Computed values

| Compound | Symmetry | System | observed | Method | Remark | Result |
|---|---|---|---|---|---|---|
| AgAuS2 | C2/m | +1.5% biaxial strain in the (010) plane | - | r2SCAN+D3(BJ) | - | mean density of states in a window of roughly ±0.2 eV centred on EF 0.084 states/eV per atom; strain-induced change in total energy 1.824 meV/atom; average in-plane normal stress (+ tensile, − compressive) 1.017 GPa |
| trigonal SrCa3Cu4 | P3m1 | +1% [1-100] uniaxial strain | - | r2SCAN | - | mean density of states in a window of roughly ±0.2 eV centred on EF 0.517 states/eV per atom; strain-induced change in total energy 0.453 meV/atom; uniaxial stress σ (positive in tension) 0.532 GPa |
| L12 Fe3Ge | - | +3% (001) biaxial strain | unstrained Fe3Ge (Pm-3m): ordered moment 2.2 μB (for Fe, magnetization and Mossbauer spectroscopy) | TPSS | - | mean density of states in a window of roughly ±0.2 eV centred on EF 0.745 states/eV per atom; mean Fermi velocity ⟨vF⟩ 2.889 10⁵ m/s; spin polarisation in the vicinity of the Fermi level -21.41 %; maximum atom-resolved spin moment 2.380 μB |
| trigonal SrCaAu2Sn2 | P-3m1 | - | - | LDA | - | mean density of states in a window of roughly ±0.2 eV centred on EF 0.349 states/eV per atom |
| orthorhombic Zr2S3Se | Fmm2 | under 16 GPa | - | r2SCAN+D3(BJ) | - | mean density of states in a window of roughly ±0.2 eV centred on EF 0.371 states/eV per atom |
| AgCu2AsSe4 | I-42m | - | - | PBEsol | - | mean density of states in a window of roughly ±0.2 eV centred on EF 0.202 states/eV per atom; polycrystalline shear modulus in the Voigt-Reuss-Hill approximation 19.96 GPa; Young's modulus (Voigt–Reuss–Hill average) 54.49 GPa; stiffness matrix element C11 85.67 GPa; stiffness matrix element C12 62.79 GPa; stiffness matrix element C13 58.26 GPa |
| tetragonal Ni5AgSe | P4/mmm | - | - | r2SCAN | - | mean density of states in a window of roughly ±0.2 eV centred on EF 0.994 states/eV per atom |
| hexagonal Cu6In2SnSb | P-6m2 | - | - | PBEsol | - | mean density of states in a window of roughly ±0.2 eV centred on EF 0.331 states/eV per atom |
| tetragonal Ti2Rh2In | P4/mbm | constrained to the Ti2Co2In lattice | - | TASK | - | mean density of states in a window of roughly ±0.2 eV centred on EF 0.565 states/eV per atom |
| Fe7Ni3 | C2/m | - | - | HSE06 | - | mean density of states in a window of roughly ±0.2 eV centred on EF 0.364 states/eV per atom; spin polarisation in the vicinity of the Fermi level -40.29 %; maximum atom-resolved spin moment 3.177 μB |
| tetragonal Ni4Cd3Al | I4/mmm | constrained to the Pd4Cd3Al lattice | - | PBEsol | - | mean density of states in a window of roughly ±0.2 eV centred on EF 0.576 states/eV per atom; polycrystalline shear modulus in the Voigt-Reuss-Hill approximation 26.15 GPa; Young's modulus (Voigt–Reuss–Hill average) 68.71 GPa; stiffness matrix element C11 96.21 GPa; stiffness matrix element C12 36.16 GPa; stiffness matrix element C13 52.75 GPa |
| hexagonal CrNiGe | P63/mmc | - | - | LDA | not the ground state | mean density of states in a window of roughly ±0.2 eV centred on EF 0.815 states/eV per atom; spin polarisation in the vicinity of the Fermi level 3.09 %; maximum atom-resolved spin moment 1.450 μB; magnetocrystalline anisotropy energy (positive for an easy axis) -0.001 meV/atom; E_MCA/V (easy axis positive) -0.019 MJ/m³; local orbital moment on the most magnetic species -0.010 μB |
| hexagonal Pd2Co3In3 | P-62m | constrained to the Pd2Au3In3 lattice | - | MGGAC | doubtful | mean density of states in a window of roughly ±0.2 eV centred on EF 0.338 states/eV per atom |
| orthorhombic PdS2 | Pnnm | under biaxial strain of +3.6% in the (100) plane, other dimensions fixed | - | PBEsol | - | mean density of states in a window of roughly ±0.2 eV centred on EF 0.576 states/eV per atom; strain-induced change in total energy 30.76 meV/atom; average in-plane normal stress (+ tensile, − compressive) 7.258 GPa |
| monoclinic NiS2F2 | C2/m | - | - | OFR2 | - | mean density of states in a window of roughly ±0.2 eV centred on EF 0.479 states/eV per atom; spin polarisation in the vicinity of the Fermi level -50.68 %; maximum atom-resolved spin moment 1.612 μB |
| tetragonal W5Se2 | I4/mmm | - | - | r2SCAN+D3(BJ) | - | mean density of states in a window of roughly ±0.2 eV centred on EF 0.486 states/eV per atom; polycrystalline shear modulus in the Voigt-Reuss-Hill approximation 43.70 GPa; Young's modulus (Voigt–Reuss–Hill average) 116.8 GPa; stiffness matrix element C11 348.8 GPa; stiffness matrix element C12 82.28 GPa; stiffness matrix element C13 57.59 GPa |
| orthorhombic TcPt3O6 | Cmmm | under biaxial strain of +3% in the (010) plane, other dimensions fixed | - | HSE06 | - | mean density of states in a window of roughly ±0.2 eV centred on EF 0.163 states/eV per atom; strain-induced change in total energy 34.62 meV/atom; average in-plane normal stress (+ tensile, − compressive) 15.55 GPa |
| Ge3Si4C3 | R3m | at 1.5 GPa | - | r2SCAN | - | mean density of states in a window of roughly ±0.2 eV centred on EF 0.132 states/eV per atom |
| BaAlBr6 | Fm-3m | on the lattice of CaAlBr6 | - | r2SCAN | - | mean density of states in a window of roughly ±0.2 eV centred on EF 1.012 states/eV per atom |
| YGa3 | Pm-3m | - | - | rev-vdW-DF2 | doubtful | mean density of states in a window of roughly ±0.2 eV centred on EF 0.422 states/eV per atom; mean Fermi velocity ⟨vF⟩ 6.889 10⁵ m/s |
| monoclinic TaSn2S2Se4 | C2/m | shear strain of +0.75% between the [010] and [100] directions | - | LDA | - | mean density of states in a window of roughly ±0.2 eV centred on EF 0.223 states/eV per atom |
| orthorhombic Cu2CdGeSe2Te2 | Fmm2 | -2.4% [100] uniaxial strain | - | AM05 | - | mean density of states in a window of roughly ±0.2 eV centred on EF 0.062 states/eV per atom |
| rhombohedral Pt2NiAl4 | R-3m | - | - | WC | - | mean density of states in a window of roughly ±0.2 eV centred on EF 0.407 states/eV per atom |
| monoclinic Ba4PtSeI2 | P2/m | constrained to the Ba4PtSI2 lattice | - | r2SCAN | - | mean density of states in a window of roughly ±0.2 eV centred on EF 0.664 states/eV per atom |